[PET-MAD-S 1.6 (machine-learned potential)] MnP-type ZrTe, -0.5% uniaxial strain along [100]: average volume per atom = 24.8 Å³ per atom; vs observed: unstrained ZrTe (Pnma): volume 24.20 Å³/atom (293 K, diffraction)
[r²SCAN] Al2Ga3InN6 (space group Cm, #8), +2% uniaxial strain along [010]: average volume per atom = 11.8 Å³ per atom
[PBE+U] Mn2Rb2Cs4O5 (space group C2/m, #12): average volume per atom = 26.4 Å³ per atom
[r²SCAN] CrTiP (space group P-62m, #189): average volume per atom = 12.7 Å³ per atom; vs observed: volume 12.96 Å³/atom (diffraction)
[SCAN] tetragonal Mo2B (space group I4/mcm, #140): average volume per atom = 12.1 Å³ per atom; vs observed: volume 12.15 Å³/atom (diffraction)
[PET-OMat-S+D3(BJ) (machine-learned potential)] Mo2W2S3Se5 (space group P3m1, #156), +1.5% biaxial strain in the (0001) plane: average volume per atom = 19.4 Å³ per atom
[GGA-PBE] Ti5HfN6 (space group P-1, #2), -2.4% biaxial strain in the (100) plane (remark: doubtful: it relaxed to a cell whose proportions differ from the given one's by over 8%): average volume per atom = 9.6 Å³ per atom
[GGA-PBE] MnP-type PdGe (space group Pnma), +0.5% uniaxial strain along [100]: average volume per atom = 16.6 Å³ per atom; vs observed: unstrained PdGe (Pnma): volume 15.75 Å³/atom (diffraction)